Computed values

formula	symmetry	system	method	remark	result	lab value
BiGeTe3	C2/m, No. 12	for T = 300 K	r2SCAN+rVV10	-	median vg of heat-carrying phonons along the κ_max direction 1.2 km s⁻¹; median phonon scattering time for heat-carrying modes in the direction of best heat conduction 5.1 ps	-
filled skutterudite Fe4EuP12	-	-	DFT (r2SCAN)	-	mean phonon frequency ⟨ω⟩ for Eu atoms 105 cm-1; mean phonon frequency ⟨ω⟩ for Fe atoms 293 cm-1; mean phonon frequency ⟨ω⟩ for P atoms 322 cm-1	-
SrZn2	Imma	-	DFT (r2SCAN)	-	plasma frequency along the a axis 4.0 eV; ħω_p,b 3.4 eV; plasma energy along the c axis 3.8 eV	-
RhSnS	P21/c	-	DFT (r2SCAN)	-	vibrational free energy at 50 K 38 meV/atom; vibrational free energy at 100 K 35 meV/atom; vibrational free energy at 200 K 20 meV/atom; vibrational free energy at 298 K -5 meV/atom; vibrational free energy at 600 K -125 meV/atom; vibrational free energy at 1000 K -342 meV/atom	-
Pd3NiCaO8	R-3m, No. 166	-	r2SCAN+U	-	mean on-site interatomic force constant (IFC) for Ca 104 N/m; mean on-site interatomic force constant (IFC) for Ni 185 N/m; mean on-site interatomic force constant (IFC) for Pd 623 N/m; mean on-site interatomic force constant (IFC) for O 227 N/m	-
Ag3YP2S8	C2/c, No. 15	conduction electrons	r2SCAN + SOC	-	thermoelectric power (TEP) at 300 K with doping of 1e+18 per cubic centimetre -551 uV/K; thermoelectric power (TEP) at 300 K with doping of 1e+19 per cubic centimetre -355 uV/K; thermoelectric power (TEP) at 300 K with doping of 1e+20 per cubic centimetre -182 uV/K; thermoelectric power (TEP) at 300 K with doping of 1e+21 per cubic centimetre -63 uV/K	-
Ni2Ti2GeSb	I-42d, No. 122	for T = 300 K	DFT (r2SCAN)	metallic, and in good metals electrons carry most of the heat; the lattice part leaves out scattering by electrons, so may be too high	phonon thermal conductivity in the a direction inside one 100 nm grain 6.0 W/(m·K); b-axis lattice thermal conductivity of a single 100 nm grain 6.0 W/(m·K); lattice thermal conductivity along the c axis within a single 100 nm grain 5.6 W/(m·K)	-
CrGaSe3	Cmc2_1, No. 36	for T = 600 K	r2SCAN+rVV10	-	cutoff frequency for 50% of the phonon heat transport 47 cm-1; cutoff frequency for 90% of the phonon heat transport 103 cm-1	-
PbFeO4B	Pnma, No. 62	-	r2SCAN+U	-	volume per atom 12.7 Å³ per atom	volume = 12.39 Å³/atom (293 K, diffraction)
Sc3BO6	Cmc2_1, No. 36	for T = 600 K	DFT (r2SCAN)	-	lattice thermal conductivity (κl) along [100] 3.4 W/(m·K); κL along b 2.4 W/(m·K); c-axis phonon thermal conductivity kph 4.4 W/(m·K)	-
LaVO4	P4/nbm	at 300 K	DFT (r2SCAN)	-	phonon thermal conductivity 6.2 W/(m·K); phonon thermal conductivity of the isotopically pure crystal 6.2 W/(m·K); lattice thermal conductivity of a polycrystal with 100 nm grains 4.7 W/(m·K); lattice component of thermal diffusivity 2.6 mm²/s; isochoric heat capacity per unit volume 2.35 MJ/(m³ K); anharmonic linewidth/frequency (heat-capacity-weighted, %) 2.3	-
γ-MnO(OH)	P21/c	at 600 K	r2SCAN+U	-	phonon thermal conductivity in the a direction inside one 100 nm grain 6.6 W/(m·K); b-axis lattice thermal conductivity of a single 100 nm grain 3.3 W/(m·K); lattice thermal conductivity along the c axis within a single 100 nm grain 6.7 W/(m·K)	-